Simulation summary

* AsTaF8 in Cmmm, 1.5 GPa: PBE0@PBE calculated E_gap 5.00 eV
* calcite-type gallium borate in R-3c: GLLB-SC (remark: doubtful) directional harmonic mean hole mass ⟨1/mh*⟩⁻¹ 1.528 m_e
* ordered Si0.5Ge0.25Sn0.25 in P3m1, +2% (0001) biaxial strain: r2SCANh calculated E_gap 0.00 eV
* ordered MoS1.5Se0.5 in P3m1: PET-OMAD-S+D3(BJ) (machine-learned potential) atomic volume 16.8 Å³/atom
* Al-Sn compound AlSn in C2/m: GGA-PBE atomic volume 23.3 Å³/atom
* CsCl-type NiGa: r²SCAN incompressibility 175 GPa
* HfNbIr2O8 (hafnium niobium iridium oxide) in C2/m: GGA-PBEsol (remark: without LO-TO splitting) maximum zone-center phonon frequency (no LO-TO splitting) 757 cm⁻¹
* thallium manganese fluoride in Pm-3m: GGA-PBEsol (remark: not the ground state) largest atomic spin magnetic moment 4.455 Bohr magnetons; vs experimental value: ordered moment = 4.9 μB (for Mn, neutron powder diffraction)